Calculated properties

Crystal	Space group	System	Functional	Remark	Result	lab value
LuSi2TaO8	I-4m2, No. 119	-	GGA-PBE	-	theoretical band gap 3.52 eV	-
delta-GaSe	P63mc	-	r2SCAN+D4	-	hole mass (harmonic mean over directions) 0.266 m_e	GaSe (P63mc): hole mass = 2.16 m_e (film, 1 layer, in the basal plane, room-temperature ARPES)
In2AlAs3	I-4m2, No. 119	-	r²SCAN	doubtful: it includes the strain energy of another functional's geometry	energy of formation -0.45 eV/atom	-
YTiGe	P4/nmm	neutral Y vacancy, 24-atom cell	GGA-PBEsol	-	density of states within about 0.4 eV of the Fermi level 1.119 states/eV per atom	-
In2Bi	P63/mmc	-	r2SCAN+D4	-	density of states within about 0.4 eV of the Fermi level 0.426 states/eV per atom	-
CdFe2O4	I41/amd	Pt substituting for Fe, 1 in 8	DFT-LDA	doubtful: the moment doesn't fit the electron count, so bands are partly filled on this k-mesh	net spin moment of the cell 4.871 μB; largest spin moment on one atom 3.707 μB	-
thortveitite-type In2Ge2O7	C2/m, No. 12	(110) face, 5.3 Å thin film	HSE06@PBE	-	theoretical smallest direct gap 3.334 eV	bulk In2Ge2O7 (C2/m): band gap = 4.43 eV
Al5P2As2Sb	Imm2	neutral Sb-on-Al antisite (next to 4 As), 30-atom cell, from the pure elements	GGA-PBEsol	-	defect formation energy 2.50 eV	-
HfZrTi2N4	I-4m2, No. 119	vanadium replacing titanium (site 1 of 2), 1 in every 8 substituted	GGA-PBEsol	-	density of states within about 0.4 eV of the Fermi level 0.412 states/eV per atom; spin polarisation near the Fermi level 2.49 %; net spin moment of the cell 0.833 μB; largest spin moment on one atom 0.852 μB	-
alpha-LiGaO2	R-3m	(11-20) surface, 8.7 Å film	GGA-PBEsol	-	mean distance to the nearest neighbour 1.948 Å; distance between the film's outermost nuclei 7.295 Å; shortest distance between two atoms 1.833 Å	-
Sc2InGaO6	R3, No. 146	Cd_Ga, 1 in every 4 substituted	DFT-LDA	-	net spin moment of the cell 1 μB; largest spin moment on one atom 0.123 μB	-
W3MoSe5STe2	Pm, No. 6	-	GW (G0W0 from PBE)	-	theoretical band gap 1.06 eV	-
3C-SiC	-	(110) face, H-passivated thin film, t = 7.7 Å	GGA-PBEsol	-	ionization energy 5.10 eV	-
ZnSnCTe	R3m, No. 160	(11-20) face, 5.7 Å thin film	revPBE	-	theoretical band gap 0.00 eV	-
TeSe5	C2, No. 5	-	PET-MAD-S 1.6 (machine-learned potential)	-	volume 31.1 Å³/atom	-
AgAsO2	C2, No. 5	(001) face, 12.6 Å thin film	WC	doubtful: it includes the strain energy of another functional's geometry	surface energy 0.31 J/m2	-